At the DFT (r2SCAN) level, W<sub>2</sub>HgSe<sub>2</sub>S<sub>2</sub> in No. 164 (elements: metals) shows an energy of the cheapest swap of two unlike atoms of 9.38 eV.
At the hybrid DFT (HSE06) level, 4H-strontium manganese trioxide in No. 194 shows a calculated band gap of 3.54 eV. Experimentally, SrMnO3 (4H hexagonal perovskite, P63/mmc) has a band gap of 2.5 eV (film, UV-Vis transmission).
At the DFT (r2SCAN) level, the (1 1 1) face of CoNiB<sub>2</sub> (cobalt nickel boride) in No. 38 shows a surface energy of 1.89 J/m2.
According to DFT (r2SCAN), the (1 2 0) face of Sn<sub>15</sub>RhMg<sub>7</sub>TlO<sub>40</sub> in No. 1 has a surface energy of 0.91 J/m2.